In$_{2}$LiNaSe$_{4}$ in I$\bar{4}$, cell parameters taken from NaLiGa$_{2}$Se$_{4}$ by HSE06 => calculated electronic band gap 2.69 eV
Ni2In3 in P-3m1, -1% biaxial strain in the (11-20) plane by PBEsol => V/N 17.1 A^3/atom; vs observed: unstrained Ni2In3 (P-3m1): volume = 17.65 Å³/atom (diffraction)
BiBrCa$_{3}$Cl$_{2}$ in P4/mmm by r²SCAN => lowest optical-branch frequency at the BZ center (negative for an imaginary mode) -33.08 cm⁻¹, mean electronic dielectric constant ε$_{∞}$ 4.422, static refractive index n(0) averaged over directions 2.103, optical birefringence (extraordinary minus ordinary) -0.050
AgAl$_{4}$Y in Immm by WC (remark: doubtful: it includes the strain energy of another functional's geometry) => formation energy -0.22 eV atom⁻¹
K2TlAsCl6 in R3, +0.8% biaxial strain in the (11-20) plane by MACE-MPA-0 (machine-learned potential) (remark: without LO-TO splitting) => top zone-centre optical mode 250 cm⁻¹
ScZrRhCu in F-43m, at 3 GPa by PBEsol => V/N 16.4 A^3/atom
HgZn2SeTe2 in Imm2, +0.5% uniaxial strain along [010] by PET-MAD-S 1.6+D3(BJ) (machine-learned potential) => V/N 28.3 A^3/atom
Fe$_{4}$GeSi$_{3}$ in Im$\bar{3}$m by TPSS (remark: doubtful) => density of electronic states g(E) within roughly 0.4 eV on either side of the Fermi level 0.430 states/eV per atom
HfPdAgAl in F-43m, at 20 GPa by LDA => lowest optical-branch frequency at the BZ center (negative for an imaginary mode) 134.3 cm⁻¹
AlCu$_{3}$Ga$_{2}$S$_{6}$ in C2/m by LDA => formation energy -0.59 eV atom⁻¹
GeSe$_{8}$Sn$_{3}$ in C2 by PBEsol+D3(BJ) (remark: doubtful: it includes the strain energy of another functional's geometry) => formation energy -0.21 eV atom⁻¹
K2TlInI4 in P2/m by MACE-MPA-0 (machine-learned potential) => formation energy -1.16 eV atom⁻¹